First-principles data

| compound | space group | case | theory | remark | result | measured |
|---|---|---|---|---|---|---|
| CsKBr2 | R-3m | (11-20) surface, 9.9 Å film | HSE06 | - | theoretical band gap 4.8 eV | - |
| Bi4I3Br | Cm | - | r2SCAN+D3(BJ) | - | theoretical band gap 0.9 eV | - |
| tetragonal HfTiO4 | No. 88 | - | PBE+U | - | mean atomic volume 11 Å³ per atom | - |
| M'-type YTaO4(010) slab | - | 5.4 Å thick film | PBE | - | E_vac − E_VBM 7.7 eV | - |
| orthorhombic KNaTe(001) slab | No. 62 | 9.4 Å thick film | PBE | - | E_vac − E_VBM 3.5 eV | - |
| tetragonal KNa2BN2 | No. 139 | point defect Zn(Na), 1 of 10 replaced | r2SCAN | - | length of lattice vector a 4.278 Å; unit cell dimension c 9.942 Å; average distance from the dopant site to its 4 nearest neighbors 2.105 Å; relative change in volume per atom 0.313 % | - |
| monoclinic H4CdZnO4 | No. 10 | 2D sheet, 1 layer thick | r2SCAN+D3(BJ) | - | distance between the outermost atomic planes 4.107 Å; length of lattice vector a 3.312 Å; unit cell dimension b 5.827 Å | - |
| orthorhombic GdY5(010) slab | No. 38 | 3.6 Å thick film | r2SCAN | doubtful: it includes the strain energy of another functional's geometry | specific surface energy 1.1 J/m² | - |
| c-BP(110) slab | - | 4.8 Å thick film | HSE06 | doubtful: the step to a band edge, which was taken from another method's bands, may not hold here | theoretical band gap 0.3 eV | bulk BP (F-43m): band gap 2.0 eV (300 K) |
| rhombohedral CrGaO3 | No. 161 | neutral point defect v(O), 40 atoms per supercell | PBEsol | - | total spin magnetic moment of the cell 24 μ_B; maximum spin magnetic moment on a single atom 2.903 μ_B | - |
| Heusler VCo2Sn(110) slab | - | 6.4 Å thick film | PBE | doubtful | slab thickness d between the centres of the outermost atoms 4.807 Å | - |
| rock salt LuS | - | - | PBE | - | electronic DOS in a window of about ±0.4 eV centered on the Fermi energy 0.399 states/eV per atom; G_Hill 41.46 GPa; isotropic Young's modulus in the Voigt–Reuss–Hill (VRH) scheme 109.6 GPa; elastic stiffness c11 258.7 GPa; elastic stiffness c12 24.27 GPa; elastic stiffness c44 17.00 GPa | - |
| orthorhombic Pt2GeSi(100) slab | No. 31 | 7.3 Å thick film | rSCAN | - | electronic DOS in a window of about ±0.2 eV centered on the Fermi energy 0.405 states/eV per atom | - |
| rhombohedral LiPF6 | No. 148 | neutral point defect v(F), 32-atom supercell, +3% in-plane biaxial strain, (0001)-oriented in the ordered crystal's frame, pure-element reservoirs | MS2 | doubtful: it includes the strain energy of another functional's geometry | E_f 4.9 eV | - |
| zinc blende ZnSe | No. 216 | - | revPBE+D3(BJ) | doubtful: it includes the strain energy of another functional's geometry | formation enthalpy -0.6 eV atom⁻¹ | formation enthalpy -163.2 kJ/mol (298 K) |
| orthorhombic In2GaPAs2 | No. 44 | - | MACE-MPA-0 (machine-learned potential) | - | G_Hill 25.66 GPa; isotropic Young's modulus in the Voigt–Reuss–Hill (VRH) scheme 67.20 GPa; Poisson's ratio (Voigt–Reuss–Hill average) 0.309; estimated Vickers hardness (empirical correlation) 3.875 GPa; polycrystalline P-wave velocity 4.316 km/s; vt (polycrystal) 2.268 km/s | - |